Calculated properties

[HSE] Sc2Te2Se (Cc): cell volume per atom = 28.2 Å³ per atom
[WC] Zr6Nb (R-3): near-Fermi-level density of states (DOS, window half-width ≈ 0.2 eV) = 1.425 states/eV per atom
[HISS] NaLi3Be2S4 (Cm): cell volume per atom = 15.6 Å³ per atom
[HSE] FeNiP (#189): near-Fermi-level density of states (DOS, window half-width ≈ 0.2 eV) = 0.208 states/eV per atom, electron spin polarization in an energy window around EF = 40.96 %, largest on-site spin moment = 3.212 μB
[SevenNet-l3i5+D3(BJ) (machine-learned potential)] Hf2PtSSe3Te2 (#8), +1% isotropic strain within the (001) plane: frequency of the lowest Γ-point optical mode (negative values denote imaginary frequencies) = 37.13 cm-1
[TM] AlNbO4 (aluminum niobate) (#109), applied [001]–[100] shear of +0.75%: energy relative to the unstrained structure = 0.156 meV per atom, σ_shear = 0.664 GPa
[HSE06+D3] BrClN (#2), +2.4% isotropic strain within the (100) plane: lattice constant a = 4.095 Å, b-axis length = 6.815 Å, cell parameter along the c axis = 7.345 Å, crystallographic density Dx = 2.334 g/cm³, mean distance to the closest neighbouring atom = 1.949 Å, shortest bond length from Cl to its first coordination sphere = 2.372 Å
[SCAN] ordered Rh3As1.5P0.5 (#42): near-Fermi-level density of states (DOS, window half-width ≈ 0.4 eV) = 0.536 states/eV per atom
[SevenNet-l3i5 (machine-learned potential)] CdZnSe2 (R3m), -2% biaxial strain in the (0001) plane: energy relative to the unstrained structure = 5.654 meV per atom, mean biaxial stress (tension positive) = -1.713 GPa
[DFT-LDA] PtSSe3Ti (#6), +0.75% isotropic strain within the (100) plane: near-Fermi-level density of states (DOS, window half-width ≈ 0.2 eV) = 0.091 states/eV per atom
[M06] Be4SeTe3 (P-4m2), at 4 GPa: theoretical bandgap energy = 3.39 eV
[r2SCAN+SOC] ordered Ta4Al0.5Ga0.5Ge (#89), +2.4% equibiaxial strain in (001), other strain components zero: near-Fermi-level density of states (DOS, window half-width ≈ 0.4 eV) = 0.545 states/eV per atom, energy relative to the unstrained structure = 27.92 meV per atom, mean biaxial stress (tension positive) = 10.56 GPa
[PET-OMat-S (machine-learned potential)] Li4MgN2 (#166) (remark: without LO-TO splitting): highest Γ-point phonon frequency = 654 cm-1
[r²SCAN] P3Sb (#146): crystallographic density Dx = 3.869 g/cm³, mean distance to the closest neighbouring atom = 2.317 Å, lattice constant a = 8.446 Å, cell parameter along the c axis = 4.475 Å, average Sb-site bond length (3 nearest neighbors) = 2.613 Å
[HSE] CaSnZn (#186), at p = 1.5 GPa: cell volume per atom = 23.3 Å³ per atom; vs experiment: CaSnZn (P63mc) at ambient pressure: volume 23.86 Å³/atom (diffraction)
[r²SCAN] FeS (P4/nmm), -1% uniaxial strain along [100]: near-Fermi-level density of states (DOS, window half-width ≈ 0.2 eV) = 0.452 states/eV per atom, ⟨vF⟩ = 3.544 10⁵ m/s
[HSE] GeTa (#109), in the unit cell of TaP: near-Fermi-level density of states (DOS, window half-width ≈ 0.2 eV) = 0.627 states/eV per atom, ⟨vF⟩ = 2.991 10⁵ m/s
[HSE] Ag10AuPt (#69), -1.5% isotropic strain within the (100) plane: theoretical bandgap energy = 0.00 eV
[rigid-ion Morse (force field)] Mg3Zn2O5 (C2/m), +1.5% biaxial strain in the (010) plane, other dimensions held (remark: without LO-TO splitting): highest Γ-point phonon frequency = 639 cm-1
[r2SCAN+rVV10] SnGeBi2Se5 (R3m): formation enthalpy = -0.35 eV/atom
[GGA-PBEsol] rock-salt CaO (Fm-3m), at 8 GPa: ε∞ (isotropic average) = 3.889, isotropically averaged refractive index n(λ → ∞) = 1.972, birefringence (ne − no) = 0.000; vs experiment: CaO (NaCl type, Fm-3m) at ambient pressure: electronic permittivity 3.28; CaO (lime, rock-salt, Fm-3m) at ambient pressure: refractive index 1.833 (at 656 nm)
[vdW-DF2] Nb2GaC (R3m): near-Fermi-level density of states (DOS, window half-width ≈ 0.2 eV) = 0.443 states/eV per atom, ⟨vF⟩ = 4.321 10⁵ m/s
[PBEsol+DMFT] Al8NiTi2 (#123), in the unit cell of Zr2NiAl8: maximum dynamically screened moment of a d shell in the paramagnetic state = 0.180 μB, largest instantaneous d-shell moment m_inst = 1.659 μB, mass enhancement m*/m = 1.129
[r²SCAN] AsBIn3Sb3 (#6) (remark: without LO-TO splitting): highest Γ-point phonon frequency = 452 cm-1